Computed values

InGa3P4 (P-4m2) | PBEsol0 | theoretical bandgap 2.8 eV
VNbSe₄ (P-6m2) | PBE+D3(BJ) | magnetization M 0.2 μB/atom
Ni₂GeSi (P2₁/m), at 5 GPa | DFT (PBEsol) | theoretical bandgap 0.0 eV
Cu₃In₂AlO₆ (C2/m), +4.5% uniaxial deformation along [001], cell otherwise fixed | PBEsol+D3 (remark: doubtful) | hole conductivity effective mass (directional harmonic mean) 2.034 m_e
MoSeTe (P6₃mc), +1.5% equibiaxial strain in (0001) | HSE06@PBE | theoretical bandgap 1.0 eV
PbSiGe₆ (Amm2), +1.6% uniaxial deformation along [010], cell otherwise fixed | DFT (PBEsol) | strain-induced change in total energy 2.428 meV atom⁻¹ | axial stress under uniaxial loading (tensile positive) 1.632 GPa
titanium carbide (P6₃/mmc) | DFT (PBE) | average volume per atom 12 A^3/atom [lab value: TiC (Fm-3m): volume = 10.13 Å³/atom (diffraction)]
anti-Ruddlesden–Popper Ca₄Bi₂O | DFT (PBEsol) | c33 86.39 GPa | c44 24.49 GPa | Poisson's ratio (Voigt–Reuss–Hill average) 0.236 | aggregate compressional wave velocity V_P 4.091 km s⁻¹ | shear sound speed (polycrystalline) 2.404 km s⁻¹ | Debye temperature from elastic constants 268.2 K
CoNi₄Si₁₀ (C2/m) | DFT (PBE) | unit-cell edge length a 12.69 angstrom | length of lattice vector b 3.833 angstrom | lattice parameter c 9.382 angstrom | crystal density 4.809 g/cm3 | average distance from each atom to its closest neighbor 2.330 angstrom | conventional unit-cell parameter β 119.6 deg
LaRh₃ (R-3m), at 3 GPa | DFT (PBEsol) | average volume per atom 17 A^3/atom [lab value: LaRh3 (R-3m) at ambient pressure: volume = 18.06 Å³/atom (diffraction)]
alpha-TeO2 (P41212) | DFT (PBEsol) (remark: without LO-TO splitting) | highest-frequency Γ mode without LO–TO splitting 725 1/cm [lab value: highest zone-centre phonon = 786 cm⁻¹ (at 85 K, by Raman scattering, on a single crystal)]
K₂NaAsCl₆ (Fm-3m), at 2 GPa | r2SCAN meta-GGA | unit-cell edge length a 10.06 angstrom | crystal density 2.537 g/cm3 | average distance from each atom to its closest neighbor 2.683 angstrom | shortest As–X distance (X in the first shell) 2.448 angstrom | longest As–X distance (X = first-shell neighbor) 2.448 angstrom | change in cell volume -6.680 %